Simulation summary

Within SCAN, CrSnO4 (Cmmm) (remark: doubtful: the cells may be in different spin or electronic states, so their differences needn't come from the stated change) is found to have a maximum atom-resolved spin moment of 2.236 Bohr magnetons.

MgBeSe2 (I-42d) was studied in DFT (PBEsol), where its computed minimum direct band gap equals 2.600 eV.

Mo2SeTe3 (Pm) (+1.5% uniaxial strain along [100]) was studied in rVV10 (remark: without LO-TO splitting), where its highest-frequency Γ mode without LO–TO splitting equals 291 cm-1.

CsHS (P21/m) was studied in optB88-vdW, where its mean atomic volume equals 29 Å3/atom.

Within r2SCAN+SOC, NaLi2BiBr6 (R-3) (+2.25% biaxial strain in the (0001) plane) is found to have an E_strained − E_unstrained of 3.467 meV per atom and a mean in-plane stress σ∥ (positive = tensile) of 0.812 GPa.

Within DFT (PBEsol), HfCu6Ga (P4/mmm) is found to have a formation enthalpy of 0.0 eV atom⁻¹.

Within PBEsol+D3, GeF4 (I-43m) (at 6 GPa) (remark: without LO-TO splitting) is found to have a highest-frequency Γ mode without LO–TO splitting of 777 cm-1.

ordered ZnSe0.5Te0.5 (R3m) was studied in SG4, where its mean atomic volume equals 25 Å3/atom.

LaPdAsF (P4/nmm) was studied in hybrid DFT (HSE06), where its density of states within about 0.2 eV of the Fermi energy equals 0.738 states/eV per atom.

Within r2SCAN0+SOC, NaZrAsO5 (C2/c) is found to have a computed minimum direct band gap of 6.335 eV.

cubic perovskite BaSiO3 (Pm-3m) was studied in optPBE-vdW, where its formation enthalpy equals -2.7 eV atom⁻¹. As measured, BaSiO3 (P212121) has a formation enthalpy of -1597 kJ/mol (298 K).

Within rev-vdW-DF2, SnS (P3m1) (+0.75% biaxial strain in the (0001) plane) (remark: doubtful: it relaxed to a cell whose proportions differ from the given one's by over 8%) is found to have a mean atomic volume of 28 Å3/atom. As measured, unstrained SnS (Pnma) has a volume of 24.19 Å³/atom (diffraction).